Relaxed structures from a DFT study of Pt on Li's site in LiNbO3 (R3c)

They can include metastable forms and reference structures, such as a clean host or a free molecule. Learned potentials proposed many of the starting structures, and made any amorphous part.

A periodic cell (Li15Nb16O48Pt, charge +3), relaxed in r2SCAN:
80
Lattice="-5.1376 -8.8986 0 -10.2753 0 0 -5.1376 -2.9662 -9.2559" pbc="T T T"
Li -12.792 -7.359 -9.249
Li -7.778 -7.394 -9.245
Li -10.254 -3.034 -9.249
Pt -5.136 -2.965 -9.032
Nb -17.818 -10.341 -8.598
Nb -12.948 -10.26 -8.593
Nb -15.461 -6.084 -8.592
Nb -10.273 -5.929 -8.535
O -9.408 -10.581 -7.755
O -14.728 -4.358 -7.751
O -14.518 -10.548 -7.652
O -12.161 -8.837 -7.662
O -9.263 -7.29 -7.674
O -11.959 -6.135 -7.68
O -6.82 -6.112 -7.669
O -9.605 -4.375 -7.674
O -6.684 -2.859 -7.748
O -11.844 -2.843 -7.666
O -17.283 -8.844 -7.647
O -14.436 -7.301 -7.646
Li -10.273 -8.876 -6.982
Li -12.817 -4.46 -6.985
Li -7.727 -4.463 -6.982
Li -15.41 -8.899 -6.807
Nb -12.833 -7.389 -6.205
Nb -7.73 -7.415 -6.205
Nb -10.263 -2.983 -6.206
Nb -5.135 -2.965 -6.118
O -16.076 -10.33 -5.361
O -13.843 -8.756 -5.361
O -8.728 -8.793 -5.374
O -16.324 -7.606 -5.353
O -13.528 -5.841 -5.37
O -8.573 -3.159 -5.367
O -10.995 -10.329 -5.335
O -11.162 -7.588 -5.33
O -8.393 -5.864 -5.338
O -6.097 -4.359 -5.325
O -11.269 -4.339 -5.338
O -13.722 -3.102 -5.328
Li -10.272 -5.93 -4.689
Li -12.898 -10.371 -4.638
Li -17.945 -10.332 -4.637
Li -15.386 -5.984 -4.634
Nb -15.408 -8.895 -3.915
Nb -10.303 -8.879 -3.921
Nb -7.702 -4.481 -3.924
Nb -12.81 -4.427 -3.923
O -6.821 -9.099 -3.064
O -14.739 -7.342 -3.057
O -9.265 -1.362 -3.058
O -11.947 -9.064 -3.012
O -9.581 -7.35 -3.027
O -11.851 -5.819 -3.024
O -6.734 -5.812 -3.001
O -9.39 -4.625 -3.026
O -4.233 -4.625 -3.04
O -12.147 -2.92 -3.006
O -7.019 -2.917 -3.041
O -4.157 -1.355 -3.036
Li -7.668 -7.454 -2.359
Li -12.889 -7.428 -2.359
Li -10.261 -2.917 -2.358
Li -5.135 -2.964 -2.296
Nb -10.273 -5.927 -1.703
Nb -5.075 -5.869 -1.651
Nb -7.689 -1.565 -1.651
Nb -2.648 -1.455 -1.649
O -13.612 -8.865 -0.731
O -8.386 -8.815 -0.743
O -6.064 -7.356 -0.733
O -11.256 -7.312 -0.74
O -13.722 -6.124 -0.733
O -8.591 -6.089 -0.731
O -10.98 -4.39 -0.736
O -5.81 -4.397 -0.726
O -8.722 -2.852 -0.74
O -3.567 -2.831 -0.73
O -6.046 -1.669 -0.721
O -11.149 -1.572 -0.728

A periodic cell (Li15Nb16O48Pt, charge +1), relaxed in r2SCAN with forces of up to 0.42 eV/Å left:
80
Lattice="-5.1376 -8.8986 0 -10.2753 0 0 -5.1376 -2.9662 -9.2559" pbc="T T T"
Li -10.246 -2.986 -9.252
Li -12.839 -7.404 -9.236
Li -7.698 -7.366 -9.229
Pt -5.148 -3.071 -9.069
Nb -17.865 -10.344 -8.621
Nb -12.855 -10.346 -8.601
Nb -15.347 -5.88 -8.465
Nb -10.266 -5.946 -8.548
O -9.431 -10.63 -7.766
O -14.502 -10.577 -7.69
O -17.302 -8.859 -7.652
O -12.116 -8.907 -7.654
O -14.379 -7.357 -7.689
O -9.26 -7.299 -7.682
O -11.932 -6.153 -7.66
O -6.795 -6.113 -7.676
O -9.606 -4.385 -7.678
O -6.718 -2.962 -7.733
O -11.873 -2.849 -7.667
O -14.597 -4.749 -7.156
Li -7.737 -4.479 -6.951
Li -15.386 -8.901 -6.915
Li -10.256 -8.911 -6.938
Li -12.711 -4.499 -6.869
Nb -12.864 -7.433 -6.239
Nb -7.7 -7.398 -6.227
Nb -10.276 -2.955 -6.242
Nb -5.076 -3.009 -6.168
O -16.09 -10.313 -5.376
O -13.841 -8.807 -5.363
O -8.691 -8.776 -5.373
O -16.303 -7.583 -5.361
O -11.149 -7.635 -5.367
O -8.416 -5.859 -5.366
O -11.272 -4.326 -5.356
O -8.605 -3.133 -5.362
O -10.94 -10.358 -5.349
O -13.445 -5.946 -5.255
O -6.167 -4.297 -5.312
O -13.694 -3.079 -5.282
Li -12.84 -10.385 -4.652
Li -10.3 -5.955 -4.655
Li -15.398 -5.919 -4.675
Li -17.951 -10.327 -4.634
Nb -15.394 -8.896 -3.915
Nb -10.292 -8.86 -3.944
Nb -7.737 -4.453 -3.948
Nb -12.804 -4.43 -3.902
O -6.812 -9.086 -3.067
O -6.722 -5.784 -3.11
O -4.247 -4.587 -3.079
O -11.954 -9.08 -3.028
O -9.593 -7.362 -3.042
O -14.734 -7.346 -3.041
O -11.861 -5.818 -3.013
O -9.414 -4.629 -3.016
O -12.113 -2.92 -2.994
O -7.043 -2.912 -3.028
O -9.285 -1.365 -3.038
O -4.14 -1.36 -3.046
Li -12.866 -7.406 -2.368
Li -7.684 -7.403 -2.365
Li -5.139 -2.96 -2.327
Li -10.271 -2.931 -2.256
Nb -5.131 -5.853 -1.669
Nb -7.665 -1.546 -1.651
Nb -2.644 -1.471 -1.67
Nb -10.293 -5.864 -1.619
O -6.316 -7.068 -0.875
O -8.391 -8.838 -0.756
O -11.312 -7.332 -0.754
O -5.812 -4.309 -0.767
O -11.146 -1.67 -0.756
O -13.611 -8.907 -0.721
O -13.776 -6.132 -0.713
O -8.68 -6.098 -0.658
O -10.974 -4.405 -0.689
O -8.698 -2.839 -0.699
O -3.544 -2.838 -0.728
O -6.027 -1.629 -0.72

A periodic cell (Li15Nb16O48Pt, charge -1), relaxed in r2SCAN with forces of up to 0.32 eV/Å left:
80
Lattice="-5.1376 -8.8986 0 -10.2753 0 0 -5.1376 -2.9662 -9.2559" pbc="T T T"
Li -15.494 -11.838 -9.21
Li -12.816 -7.465 -9.211
Li -17.908 -7.366 -9.218
Nb -18.147 -10.379 -8.624
Nb -12.87 -10.407 -8.508
Nb -10.261 -5.957 -8.525
Nb -15.394 -5.879 -8.53
O -14.568 -10.536 -7.658
O -17.316 -8.827 -7.665
O -11.956 -6.123 -7.679
O -6.797 -6.094 -7.658
O -9.624 -4.396 -7.658
O -11.883 -2.761 -7.65
O -12.166 -8.859 -7.646
O -14.432 -7.274 -7.646
O -9.294 -7.298 -7.618
O -14.695 -4.381 -7.621
O -6.785 -2.829 -7.538
O -9.345 -10.425 -7.434
Li -15.43 -8.896 -6.934
Li -7.742 -4.471 -6.913
Li -12.817 -4.419 -6.938
Li -10.317 -8.845 -6.838
Nb -7.652 -7.502 -6.266
Nb -12.87 -7.412 -6.225
Nb -5.146 -2.953 -6.216
Nb -10.322 -2.915 -6.242
O -13.514 -5.853 -5.376
O -8.374 -5.89 -5.369
O -11.288 -4.318 -5.373
O -6.108 -4.345 -5.355
O -8.631 -3.162 -5.36
O -16.069 -10.301 -5.282
O -10.976 -10.333 -5.288
O -13.835 -8.776 -5.337
O -8.693 -8.76 -5.304
O -16.299 -7.624 -5.319
O -11.176 -7.605 -5.339
O -13.744 -3.134 -5.307
Li -7.734 -1.508 -4.675
Li -7.692 -10.369 -4.603
Li -15.394 -5.933 -4.625
Li -10.294 -5.933 -4.622
Nb -7.738 -4.541 -3.996
Nb -10.273 -8.892 -3.899
Nb -12.829 -4.429 -3.928
Nb -15.369 -8.866 -3.805
O -14.591 -7.22 -3.236
O -11.83 -5.801 -3.081
O -6.666 -5.799 -3.083
O -6.963 -2.962 -3.082
O -9.234 -1.41 -3.069
O -11.943 -9.087 -3.024
O -6.835 -9.055 -3.038
O -9.594 -7.353 -3.016
O -9.369 -4.635 -3.037
O -4.226 -4.615 -3.02
O -12.15 -2.9 -3.03
O -4.142 -1.368 -3.015
Li -12.736 -7.408 -2.376
Li -7.733 -7.378 -2.395
Li -10.288 -2.992 -2.294
Li -5.08 -3.018 -2.308
Nb -7.595 -1.681 -1.706
Nb -5.044 -5.96 -1.63
Nb -10.313 -5.912 -1.563
Nb -2.598 -1.48 -1.59
O -6.522 -7.148 -0.884
O -5.972 -1.722 -0.754
O -13.311 -8.998 -0.681
O -8.44 -8.89 -0.658
Pt -15.224 -8.376 -0.749
O -11.288 -7.29 -0.742
O -13.586 -5.936 -0.747
O -5.769 -4.454 -0.687
O -10.969 -4.336 -0.728
O -8.685 -2.883 -0.728
O -3.534 -2.859 -0.698
O -11.167 -1.671 -0.734
O -8.714 -6.052 -0.617

A periodic cell (Li15Nb16O48Pt, atomic moments summing to 0.9 μB), relaxed in r2SCAN with forces of up to 0.25 eV/Å left:
80
Lattice="-5.1376 -8.8986 0 -10.2753 0 0 -5.1376 -2.9662 -9.2559" pbc="T T T"
Li -15.456 -11.859 -9.247
Li -12.836 -7.463 -9.198
Li -7.653 -7.336 -9.228
Nb -17.967 -10.329 -8.595
Nb -12.886 -10.403 -8.498
Nb -15.396 -5.899 -8.541
Nb -10.261 -5.945 -8.522
O -14.583 -10.536 -7.651
O -9.418 -10.508 -7.668
O -14.421 -7.28 -7.657
O -11.95 -6.115 -7.661
O -6.805 -6.116 -7.667
O -12.17 -8.858 -7.646
O -17.277 -8.834 -7.639
O -9.279 -7.299 -7.635
O -14.705 -4.406 -7.62
O -9.612 -4.388 -7.646
O -11.868 -2.781 -7.642
O -6.82 -2.846 -7.54
Li -12.832 -4.426 -6.95
Li -15.404 -8.876 -6.931
Li -10.302 -8.878 -6.888
Li -7.728 -4.476 -6.922
Nb -12.857 -7.407 -6.227
Nb -7.683 -7.436 -6.234
Nb -5.157 -2.975 -6.245
Nb -10.287 -2.944 -6.231
O -13.839 -8.787 -5.353
O -8.393 -5.873 -5.359
O -11.293 -4.325 -5.371
O -6.13 -4.343 -5.362
O -16.105 -10.319 -5.312
O -10.936 -10.32 -5.342
O -8.686 -8.777 -5.343
O -16.302 -7.593 -5.33
O -11.174 -7.599 -5.344
O -13.542 -5.88 -5.346
O -13.754 -3.134 -5.34
O -8.625 -3.137 -5.33
Li -12.825 -10.385 -4.669
Li -10.302 -5.938 -4.618
Li -5.139 -5.926 -4.614
Li -2.582 -1.483 -4.594
Nb -7.716 -4.506 -3.955
Nb -15.396 -8.917 -3.91
Nb -10.265 -8.891 -3.914
Nb -12.829 -4.43 -3.941
O -14.673 -7.359 -3.068
O -11.846 -5.805 -3.083
O -6.677 -5.794 -3.072
O -6.957 -2.945 -3.079
O -11.937 -9.105 -3.042
O -6.801 -9.06 -3.016
O -9.591 -7.35 -3.03
O -9.375 -4.628 -3.032
O -4.248 -4.642 -3.036
O -12.168 -2.906 -3.036
O -9.262 -1.375 -3.019
O -4.125 -1.358 -3.034
Li -12.753 -7.424 -2.389
Li -7.719 -7.384 -2.364
Li -10.295 -2.975 -2.291
Li -5.07 -2.981 -2.327
Nb -7.608 -1.655 -1.676
Nb -10.297 -5.896 -1.596
Nb -5.044 -5.901 -1.608
Nb -2.588 -1.473 -1.584
O -11.29 -7.298 -0.752
O -6.492 -7.123 -0.848
O -8.434 -8.873 -0.67
O -13.6 -5.928 -0.744
O -5.796 -4.426 -0.678
O -10.974 -4.348 -0.739
O -8.682 -2.892 -0.73
O -3.548 -2.851 -0.706
O -11.171 -1.676 -0.732
O -5.965 -1.715 -0.747
O -13.303 -9.008 -0.639
Pt -15.189 -8.322 -0.559
O -8.718 -6.064 -0.627

A periodic cell (Li15Nb16O48Pt, charge +2, atomic moments summing to 0.9 μB), relaxed in r2SCAN with forces of up to 0.56 eV/Å left:
80
Lattice="-5.1376 -8.8986 0 -10.2753 0 0 -5.1376 -2.9662 -9.2559" pbc="T T T"
Li -12.805 -7.383 -9.244
Li -7.732 -7.387 -9.239
Li -10.255 -3.014 -9.246
Pt -5.124 -2.987 -9.078
Nb -17.843 -10.341 -8.599
Nb -12.922 -10.294 -8.591
Nb -15.398 -6.032 -8.522
Nb -10.269 -5.941 -8.538
O -14.519 -10.562 -7.663
O -9.403 -10.594 -7.74
O -12.145 -8.867 -7.651
O -14.421 -7.362 -7.659
O -9.266 -7.299 -7.669
O -11.954 -6.152 -7.672
O -6.81 -6.124 -7.673
O -9.605 -4.386 -7.67
O -6.694 -2.889 -7.742
O -11.853 -2.849 -7.665
O -17.281 -8.852 -7.642
O -14.67 -4.506 -7.549
Li -10.265 -8.893 -6.956
Li -7.721 -4.466 -6.973
Li -12.776 -4.481 -6.936
Li -15.404 -8.916 -6.838
Nb -12.832 -7.411 -6.206
Nb -7.717 -7.413 -6.211
Nb -10.274 -2.981 -6.215
Nb -5.118 -2.974 -6.13
O -16.083 -10.332 -5.357
O -13.84 -8.777 -5.353
O -8.714 -8.79 -5.369
O -8.399 -5.865 -5.35
O -8.585 -3.151 -5.368
O -10.977 -10.335 -5.338
O -16.317 -7.6 -5.346
O -11.157 -7.599 -5.332
O -13.516 -5.876 -5.345
O -11.277 -4.343 -5.349
O -6.119 -4.343 -5.326
O -13.719 -3.1 -5.301
Li -10.28 -5.936 -4.667
Li -12.875 -10.379 -4.64
Li -17.949 -10.337 -4.632
Li -15.396 -5.957 -4.633
Nb -15.402 -8.897 -3.906
Nb -10.282 -8.878 -3.911
Nb -7.716 -4.47 -3.932
Nb -12.818 -4.436 -3.91
O -6.817 -9.096 -3.057
O -4.24 -4.619 -3.056
O -11.944 -9.074 -3.013
O -9.581 -7.359 -3.025
O -14.733 -7.349 -3.043
O -11.852 -5.827 -3.023
O -6.728 -5.8 -3.044
O -9.401 -4.63 -3.03
O -12.14 -2.929 -2.998
O -7.021 -2.918 -3.037
O -9.271 -1.369 -3.046
O -4.148 -1.365 -3.036
Li -12.866 -7.419 -2.361
Li -7.665 -7.428 -2.343
Li -5.133 -2.975 -2.308
Li -10.268 -2.919 -2.303
Nb -10.282 -5.9 -1.66
Nb -5.106 -5.878 -1.642
Nb -7.676 -1.56 -1.648
Nb -2.631 -1.466 -1.64
O -6.182 -7.225 -0.798
O -13.579 -8.882 -0.73
O -8.392 -8.83 -0.738
O -11.266 -7.316 -0.738
O -13.736 -6.129 -0.717
O -8.618 -6.092 -0.708
O -10.969 -4.399 -0.717
O -5.81 -4.363 -0.739
O -8.713 -2.853 -0.72
O -3.558 -2.839 -0.723
O -6.038 -1.66 -0.715
O -11.15 -1.624 -0.743

A periodic cell (Li15Nb16O48Pt, charge +4, atomic moments summing to 0.9 μB), relaxed in r2SCAN with forces of up to 0.22 eV/Å left:
80
Lattice="-5.1376 -8.8986 0 -10.2753 0 0 -5.1376 -2.9662 -9.2559" pbc="T T T"
Li -12.788 -7.355 -9.248
Li -7.78 -7.39 -9.247
Li -10.256 -3.037 -9.241
Pt -5.134 -2.978 -9.055
Nb -17.804 -10.327 -8.598
Nb -12.959 -10.242 -8.599
Nb -15.452 -6.109 -8.585
Nb -10.275 -5.932 -8.521
O -9.423 -10.606 -7.773
O -14.735 -4.351 -7.755
O -6.652 -2.856 -7.768
O -12.156 -8.842 -7.653
O -9.257 -7.289 -7.671
O -11.963 -6.14 -7.675
O -6.814 -6.096 -7.67
O -9.61 -4.375 -7.668
O -11.855 -2.839 -7.663
O -14.517 -10.55 -7.649
O -17.276 -8.838 -7.645
O -14.432 -7.318 -7.638
Li -10.271 -8.879 -6.992
Li -12.814 -4.46 -6.991
Li -7.728 -4.458 -6.989
Li -15.408 -8.906 -6.796
Nb -12.838 -7.388 -6.199
Nb -7.727 -7.419 -6.205
Nb -10.259 -2.98 -6.204
Nb -5.129 -2.968 -6.098
O -16.071 -10.33 -5.356
O -13.842 -8.754 -5.353
O -8.73 -8.789 -5.37
O -16.324 -7.609 -5.351
O -13.524 -5.839 -5.363
O -8.57 -3.162 -5.365
O -10.997 -10.328 -5.332
O -11.159 -7.584 -5.322
O -8.392 -5.863 -5.333
O -6.091 -4.363 -5.317
O -11.269 -4.337 -5.327
O -13.716 -3.096 -5.317
Li -12.904 -10.375 -4.654
Li -17.941 -10.322 -4.656
Li -10.271 -5.928 -4.702
Li -15.379 -5.989 -4.646
Nb -15.41 -8.893 -3.91
Nb -10.327 -8.859 -3.934
Nb -7.709 -4.504 -3.935
Nb -12.791 -4.421 -3.925
O -6.828 -9.1 -3.065
O -14.74 -7.34 -3.057
O -9.264 -1.364 -3.051
O -11.953 -9.057 -2.996
O -9.582 -7.353 -3.019
O -11.849 -5.818 -3.016
O -6.735 -5.813 -2.991
O -9.387 -4.628 -3.019
O -4.225 -4.624 -3.033
O -12.141 -2.917 -2.988
O -7.015 -2.923 -3.039
O -4.173 -1.357 -3.04
Li -7.672 -7.451 -2.372
Li -12.888 -7.418 -2.37
Li -10.256 -2.927 -2.372
Li -5.136 -2.973 -2.3
Nb -10.275 -5.928 -1.707
Nb -5.061 -5.848 -1.667
Nb -7.668 -1.606 -1.681
Nb -2.709 -1.449 -1.691
O -13.662 -8.869 -0.734
O -8.376 -8.824 -0.723
O -6.053 -7.382 -0.74
O -11.26 -7.316 -0.738
O -13.727 -6.131 -0.72
O -8.587 -6.087 -0.731
O -10.978 -4.383 -0.734
O -5.806 -4.399 -0.721
O -8.73 -2.839 -0.725
O -3.568 -2.822 -0.728
O -6.051 -1.67 -0.716
O -11.132 -1.518 -0.732

A periodic cell (Li15Nb16O48Pt, charge +5, atomic moments summing to 1.8 μB), relaxed in r2SCAN with forces of up to 0.16 eV/Å left:
80
Lattice="-5.1376 -8.8986 0 -10.2753 0 0 -5.1376 -2.9662 -9.2559" pbc="T T T"
Li -7.792 -7.386 -9.252
Li -12.778 -7.353 -9.24
Li -10.262 -3.047 -9.246
Pt -5.132 -2.971 -9.043
Nb -17.788 -10.304 -8.585
Nb -12.979 -10.243 -8.59
Nb -15.455 -6.135 -8.596
Nb -10.275 -5.929 -8.517
O -9.418 -10.61 -7.765
O -14.767 -4.335 -7.759
O -6.645 -2.85 -7.763
O -12.156 -8.852 -7.651
O -9.25 -7.285 -7.671
O -11.963 -6.144 -7.673
O -6.808 -6.082 -7.668
O -9.616 -4.367 -7.667
O -11.873 -2.843 -7.667
O -14.536 -10.539 -7.647
O -17.258 -8.819 -7.639
O -14.429 -7.322 -7.635
Li -10.278 -8.865 -7.001
Li -12.81 -4.467 -6.992
Li -7.738 -4.463 -7.001
Li -15.404 -8.899 -6.781
Nb -12.841 -7.386 -6.199
Nb -7.724 -7.424 -6.207
Nb -10.257 -2.977 -6.206
Nb -5.13 -2.956 -6.074
O -16.073 -10.329 -5.355
O -8.73 -8.782 -5.365
O -13.52 -5.836 -5.357
O -8.574 -3.163 -5.361
O -11.006 -10.319 -5.316
O -13.845 -8.75 -5.35
O -16.329 -7.61 -5.342
O -11.16 -7.586 -5.32
O -8.394 -5.856 -5.335
O -6.085 -4.36 -5.307
O -11.268 -4.338 -5.327
O -13.715 -3.09 -5.306
Li -12.919 -10.374 -4.691
Li -17.94 -10.311 -4.671
Li -15.371 -5.996 -4.672
Li -10.277 -5.931 -4.725
Nb -7.724 -4.539 -3.951
Nb -15.409 -8.902 -3.909
Nb -10.338 -8.848 -3.937
Nb -12.765 -4.414 -3.933
O -6.824 -9.107 -3.055
O -9.26 -1.372 -3.055
O -11.958 -9.042 -2.976
O -14.738 -7.347 -3.046
O -9.577 -7.349 -3.02
O -11.841 -5.813 -3.016
O -6.738 -5.822 -2.98
O -9.382 -4.623 -3.01
O -4.217 -4.621 -3.023
O -12.137 -2.917 -2.973
O -6.995 -2.937 -3.046
O -4.183 -1.351 -3.036
Li -7.675 -7.46 -2.386
Li -12.88 -7.396 -2.399
Li -10.254 -2.93 -2.381
Li -5.121 -2.974 -2.3
Nb -10.268 -5.942 -1.71
Nb -5.051 -5.821 -1.698
Nb -7.636 -1.648 -1.738
Nb -2.73 -1.447 -1.703
O -13.727 -8.878 -0.715
O -8.362 -8.821 -0.711
O -6.013 -7.428 -0.734
O -11.266 -7.319 -0.738
O -13.737 -6.165 -0.714
O -8.58 -6.091 -0.732
O -10.976 -4.389 -0.737
O -5.804 -4.406 -0.716
O -8.725 -2.804 -0.705
O -3.571 -2.82 -0.726
O -6.056 -1.67 -0.717
O -11.127 -1.508 -0.715

A periodic cell (Li15Nb16O48Pt, charge +7), relaxed in r2SCAN:
80
Lattice="-5.1376 -8.8986 0 -10.2753 0 0 -5.1376 -2.9662 -9.2559" pbc="T T T"
Li -12.764 -7.362 -9.243
Pt -5.136 -2.977 -9.039
Nb -17.772 -10.29 -8.6
Nb -13.02 -10.247 -8.588
Nb -15.447 -6.164 -8.609
Nb -10.282 -5.934 -8.515
O -9.421 -10.623 -7.788
O -14.775 -4.33 -7.78
O -6.639 -2.845 -7.778
O -12.146 -8.87 -7.657
O -9.24 -7.28 -7.668
O -11.97 -6.159 -7.676
O -6.795 -6.064 -7.665
O -9.635 -4.358 -7.669
O -11.896 -2.847 -7.661
O -14.566 -10.527 -7.644
O -17.251 -8.811 -7.648
O -14.429 -7.346 -7.636
Li -10.28 -8.854 -7.027
Li -12.805 -4.477 -7.025
Li -7.751 -4.47 -7.036
Li -15.41 -8.899 -6.775
Nb -12.848 -7.393 -6.204
Nb -7.725 -7.427 -6.213
Nb -10.258 -2.978 -6.21
Nb -5.131 -2.947 -6.059
O -16.072 -10.329 -5.352
O -8.728 -8.78 -5.358
O -8.578 -3.162 -5.359
O -11.011 -10.319 -5.309
O -13.849 -8.751 -5.348
O -16.327 -7.619 -5.345
O -11.161 -7.591 -5.323
O -8.389 -5.855 -5.336
O -13.515 -5.839 -5.349
O -6.076 -4.356 -5.293
O -11.268 -4.342 -5.326
O -13.718 -3.082 -5.296
Li -10.273 -5.938 -4.764
Li -12.925 -10.369 -4.735
Li -17.938 -10.307 -4.715
Li -15.377 -6.004 -4.738
Nb -10.346 -8.83 -3.953
Nb -7.737 -4.55 -3.963
Nb -12.739 -4.42 -3.953
Nb -15.42 -8.91 -3.918
O -6.831 -9.097 -3.054
O -14.737 -7.342 -3.055
O -9.26 -1.374 -3.054
O -11.956 -9.039 -2.962
O -9.579 -7.347 -3.025
O -11.848 -5.816 -3.012
O -6.742 -5.828 -2.97
O -9.383 -4.622 -3.007
O -4.21 -4.597 -3.017
O -12.129 -2.915 -2.97
O -6.997 -2.946 -3.036
O -4.189 -1.345 -3.017
Li -7.692 -7.459 -2.419
Li -12.88 -7.396 -2.426
Li -10.243 -2.936 -2.409
Li -5.127 -2.964 -2.311
Nb -5.062 -5.779 -1.755
Nb -7.606 -1.637 -1.76
Nb -10.267 -5.944 -1.728
Nb -2.737 -1.484 -1.735
O -5.961 -7.498 -0.766
O -13.762 -8.892 -0.726
O -8.311 -8.835 -0.687
O -11.269 -7.323 -0.745
O -13.774 -6.199 -0.701
O -8.573 -6.112 -0.742
O -10.976 -4.39 -0.744
O -5.801 -4.416 -0.705
O -8.735 -2.766 -0.682
O -3.574 -2.821 -0.719
O -6.05 -1.683 -0.715
O -11.108 -1.472 -0.727
Li -2.665 -4.416 -0.001
Li -5.123 -0.095 -0.009

A periodic cell (Li15Nb16O48Pt, charge +7, atomic moments summing to 3.5 μB), relaxed in r2SCAN with forces of up to 0.13 eV/Å left:
80
Lattice="-5.1376 -8.8986 0 -10.2753 0 0 -5.1376 -2.9662 -9.2559" pbc="T T T"
Li -12.786 -7.359 -9.251
Pt -5.134 -2.963 -9.021
Nb -17.773 -10.291 -8.59
Nb -13.008 -10.244 -8.577
Nb -15.455 -6.148 -8.578
Nb -10.287 -5.936 -8.526
O -9.4 -10.635 -7.758
O -14.776 -4.328 -7.755
O -12.155 -8.86 -7.651
O -9.253 -7.299 -7.672
O -11.967 -6.145 -7.672
O -6.81 -6.079 -7.662
O -9.613 -4.372 -7.676
O -6.634 -2.829 -7.747
O -14.562 -10.546 -7.638
O -17.241 -8.813 -7.635
O -14.426 -7.338 -7.63
O -11.872 -2.841 -7.648
Li -10.294 -8.88 -7.004
Li -12.824 -4.462 -7.008
Li -7.718 -4.468 -7.025
Li -15.386 -8.911 -6.797
Nb -12.843 -7.369 -6.206
Nb -7.765 -7.44 -6.236
Nb -10.242 -3.02 -6.232
Nb -5.133 -2.959 -6.047
O -8.738 -8.787 -5.362
O -13.517 -5.828 -5.352
O -8.569 -3.195 -5.369
O -16.047 -10.353 -5.328
O -11.012 -10.319 -5.305
O -13.862 -8.738 -5.345
O -16.327 -7.633 -5.344
O -11.165 -7.586 -5.322
O -8.376 -5.884 -5.315
O -11.258 -4.355 -5.327
O -6.083 -4.367 -5.283
O -13.708 -3.083 -5.298
Li -12.918 -10.382 -4.735
Li -17.938 -10.312 -4.702
Li -15.371 -5.994 -4.727
Li -10.268 -5.944 -4.723
Nb -15.406 -8.876 -3.906
Nb -10.367 -8.829 -3.945
Nb -7.718 -4.554 -3.942
Nb -12.738 -4.409 -3.948
O -6.826 -9.083 -3.063
O -11.976 -9.038 -2.965
O -14.731 -7.335 -3.032
O -9.596 -7.349 -3.018
O -11.85 -5.803 -3.003
O -6.731 -5.835 -2.954
O -9.378 -4.631 -3.01
O -4.206 -4.588 -3.017
O -12.124 -2.902 -2.972
O -7.014 -2.936 -3.038
O -9.284 -1.374 -3.044
O -4.199 -1.345 -3.021
Li -7.716 -7.455 -2.405
Li -12.869 -7.381 -2.406
Li -10.245 -2.958 -2.403
Li -5.136 -2.96 -2.309
Nb -2.753 -1.47 -1.752
Nb -10.268 -5.931 -1.708
Nb -5.032 -5.77 -1.742
Nb -7.628 -1.637 -1.743
O -13.735 -8.884 -0.702
O -8.296 -8.827 -0.706
O -5.98 -7.448 -0.685
O -11.268 -7.32 -0.734
O -13.765 -6.18 -0.688
O -8.579 -6.103 -0.73
O -10.971 -4.374 -0.738
O -5.808 -4.404 -0.709
O -8.751 -2.762 -0.695
O -3.573 -2.815 -0.723
O -6.051 -1.673 -0.711
O -11.105 -1.452 -0.692
Li -2.647 -4.413 -0.015
Li -5.108 -0.077 -0.016

A periodic cell (Li15Nb16O48Pt, charge +6, atomic moments summing to 2.7 μB), relaxed in r2SCAN:
80
Lattice="-5.1376 -8.8986 0 -10.2753 0 0 -5.1376 -2.9662 -9.2559" pbc="T T T"
Li -7.798 -7.385 -9.253
Li -10.257 -3.056 -9.254
Li -12.775 -7.351 -9.245
Pt -5.135 -2.966 -9.026
Nb -17.772 -10.297 -8.588
Nb -13.013 -10.241 -8.58
Nb -15.451 -6.151 -8.582
Nb -10.273 -5.93 -8.513
O -9.409 -10.631 -7.764
O -14.772 -4.328 -7.755
O -6.639 -2.834 -7.754
O -12.145 -8.868 -7.654
O -9.244 -7.286 -7.67
O -11.964 -6.154 -7.676
O -6.801 -6.071 -7.658
O -9.619 -4.367 -7.665
O -11.88 -2.844 -7.663
O -14.566 -10.534 -7.642
O -17.25 -8.813 -7.64
O -14.425 -7.343 -7.633
Li -10.276 -8.86 -7.001
Li -12.807 -4.472 -7.01
Li -7.743 -4.466 -7.005
Li -15.409 -8.9 -6.771
Nb -12.847 -7.384 -6.205
Nb -7.725 -7.43 -6.21
Nb -10.256 -2.974 -6.207
Nb -5.136 -2.962 -6.052
O -8.733 -8.782 -5.358
O -13.517 -5.835 -5.357
O -8.575 -3.17 -5.357
O -16.068 -10.333 -5.345
O -11.011 -10.321 -5.309
O -13.844 -8.748 -5.347
O -16.33 -7.616 -5.34
O -11.16 -7.586 -5.322
O -8.395 -5.862 -5.329
O -6.084 -4.368 -5.291
O -11.268 -4.345 -5.331
O -13.713 -3.084 -5.302
Li -12.925 -10.377 -4.709
Li -17.937 -10.305 -4.691
Li -15.369 -6.004 -4.698
Li -10.276 -5.935 -4.739
Nb -10.356 -8.827 -3.952
Nb -7.732 -4.554 -3.957
Nb -12.737 -4.409 -3.954
Nb -15.408 -8.897 -3.912
O -6.82 -9.097 -3.044
O -11.961 -9.043 -2.966
O -14.738 -7.34 -3.044
O -9.588 -7.348 -3.018
O -11.848 -5.811 -3.012
O -6.738 -5.832 -2.965
O -9.385 -4.625 -3.008
O -4.209 -4.59 -3.031
O -6.997 -2.95 -3.038
O -12.125 -2.912 -2.971
O -9.262 -1.365 -3.045
O -4.191 -1.35 -3.03
Li -7.701 -7.461 -2.411
Li -12.879 -7.393 -2.411
Li -10.242 -2.935 -2.396
Li -5.128 -2.966 -2.294
Nb -5.033 -5.775 -1.754
Nb -7.623 -1.656 -1.754
Nb -10.273 -5.932 -1.712
Nb -2.751 -1.464 -1.746
O -13.738 -8.888 -0.701
O -8.314 -8.827 -0.703
O -5.987 -7.454 -0.696
O -11.267 -7.319 -0.741
O -13.767 -6.188 -0.699
O -8.58 -6.098 -0.732
O -10.978 -4.38 -0.734
O -5.801 -4.414 -0.716
O -8.748 -2.778 -0.696
O -3.565 -2.819 -0.726
O -6.054 -1.678 -0.717
O -11.1 -1.462 -0.695
